PBEsol predicts that monoclinic K₂HgSiS₂Se₂ (C2, #5) has a hole mass (harmonic mean over directions) of 1.048 m_e, a shear modulus (Hill average) of 14.23 GPa, a Young's modulus (Hill average) of 37.07 GPa, a Poisson's ratio (Hill average) of 0.303 and a longitudinal speed of sound in a polycrystal of 3.406 km/s. PBEsol predicts that AlRh (I41/amd) (on the lattice of AlCu) has a calculated band gap of 0.00 eV. PET-OMAD-S (machine-learned potential) predicts that hexagonal SiGe₅ (P6₃mc, #186) has a formation energy of 0.01 eV/atom. HSE06+D3(BJ) gives rhombohedral Bi2Te3 (R-3m) (+3% uniaxial strain along [11-20], other dimensions held) a calculated smallest direct gap of 0.521 eV, an energy relative to the unstrained cell of 7.400 meV/atom and a uniaxial stress, positive in tension of 2.351 GPa. In experiments on unstrained Bi2Te3 (R-3m), the smallest direct gap is 0.18 eV. PBEsol gives cubic Nb₆PtAg (Pm-3, #200) a volume of 17.1 Å³/atom. DD-r²SCANH predicts that monoclinic CsRb₂Ir₃Te₆ (Cm, #8) has a calculated band gap of 1.53 eV. PBEsol gives monoclinic Cs₄AuCuAs₂ (C2/m, #12) (at 4 GPa) (remark: doubtful) a mean electronic relative permittivity of 9.148 and a long-wavelength refractive index (mean over directions) of 3.025. LDA (VWN) gives tetragonal Y₃LiCu₂ (P4/mmm, #123) (on the lattice of Y3PdCu2) a density of states within about 0.2 eV of the Fermi level of 0.717 states/eV per atom. PET-OMat-S (machine-learned potential) predicts that orthorhombic ordered RhSn₁.₅Ge₀.₅ (Fmm2, #42) has a volume of 19.3 Å³/atom. HSE06 gives tetragonal WGe₂ (I4/mmm, #139) (-0.5% uniaxial strain along [110]) a volume of 14.9 Å³/atom. HSE06 gives rhombohedral NiMoO₃ (R-3, #148) a volume of 10.2 Å³/atom. HSE06 predicts that Cu3Au-type NbIr₃ (+1% uniaxial strain along [111]) has a volume of 14.7 Å³/atom. In experiments on unstrained NbIr3 (Pm-3m), the volume is 14.72 Å³/atom (diffraction).